First-principles data

| crystal | space group | system | theory | V/N [Å^3/atom] | experimental value |
|---|---|---|---|---|---|
| AlBP2 | R3m | (11-20) biaxial strain, ε = -1% | DFT-PBEsol | 16 | - |
| CdZnS2 | P-4m2 | at p = 1 GPa | Stillinger-Weber (force field) | 22 | - |
| Li3Au | Fm-3m | ε_[001] = +1.5%, uniaxial | DFT (LDA) | 14 | unstrained Li3Au (Fm-3m): volume = 15.64 Å³/atom (diffraction) |
| NaNCO | R3m | (0001) biaxial strain, ε = +2% | DFT-r2SCAN | 14 | unstrained NaNCO (R3m): volume = 13.93 Å³/atom (diffraction) |
| In2BPAs2 | I-4m2 | - | SevenNet-0 (machine-learned potential) | 22 | - |
| 2H-aluminium nitride | - | - | PBE+D3(BJ) | 10 | volume = 10.43 Å³/atom (diffraction) |
| Zr3NbN4 | Pm-3m | - | DFT-r2SCAN | 12 | - |
| B3N2As | I-4m2 | +0.8% biaxial strain in the (001) plane | DFT-PBE | 8 | - |
| CaPbF6 (calcium hexafluoroplumbate(IV)) | Fm-3m | - | DFT (LDA) | 19 | - |
| zinc-blende cadmium(II) telluride | F-43m | ε_[110] = +2.4%, uniaxial | r2SCAN+D3(BJ) | 35 | unstrained CdTe (F-43m): volume = 34.01 Å³/atom (diffraction) |
| body-centered cubic molybdenum | - | ε_[111] = +2%, uniaxial | DFT-PBEsol | 15 | unstrained Mo (Im-3m): volume = 15.58 Å³/atom (diffraction) |
| TaP | P-6m2 | - | DFT (LDA) | 15 | - |
| NaCl-type tin monoarsenide | - | ε_[001] = +1%, uniaxial | SevenNet-0 (machine-learned potential) | 25 | - |
| C15 LaNi2 | Fd-3m | - | PET-OMat-S (machine-learned potential) | 16 | volume = 16.56 Å³/atom (diffraction) |
| B2NAs | P-4m2 | at p = 9 GPa | rev-vdW-DF2 | 9 | - |
| Ni3OsAl4 | Im-3m | - | DFT-PBEsol | 12 | - |
| InAlO3 | R3m | (0001) biaxial strain, ε = -1.5% | DFT-PBEsol | 11 | - |
| 3C-carborundum | F-43m | (001) biaxial strain, ε = -0.5% | PET-MAD-S 1.6 (machine-learned potential) | 10 | unstrained SiC (F-43m): volume = 10.35 Å³/atom (diffraction) |
| PtCu3 | Pm-3m | +2.4% uniaxial strain along [001] | PET-OMat-S (machine-learned potential) | 13 | - |
| ZrTiSi4 | F222 | - | DFT-r2SCAN | 15 | - |
| rock-salt NaCl | - | - | DFT-PBE | 23 | volume = 22.19 Å³/atom (diffraction) |
| cubic BAs | F-43m | - | DFT (LDA) | 13 | volume = 13.63 Å³/atom (diffraction) |
| hexagonal molybdenum monophosphide | - | - | DFT-PBE | 15 | volume = 14.35 Å³/atom (diffraction) |
| NaInO2 (sodium indate) | R-3m | - | LAK | 16 | - |